First-principles data

According to vdW-DF-C09, 2H-WSe2 (space group P6_3/mmc, #194) (remark: without LO-TO splitting) has a top optical phonon of 300 cm-1. Experiment gives it a highest zone-centre phonon of 310 cm⁻¹ (resonant Raman scattering).
At the PBE level, VNi3N (space group Pm-3m, #221) (remark: doubtful) shows a density of states within about 0.2 eV of the Fermi level of 1.106 states/eV per atom and a spin polarisation near the Fermi level of 16.66 %.
According to PBE, ScInN2 (space group P4/mmm) (remark: without LO-TO splitting) has a top optical phonon of 494 cm-1.
At the PBEsol level, an isolated sheet of Hf2ZrS6 (biaxial in-plane strain ε = -0.75%) shows an ionization energy of 6.27 eV.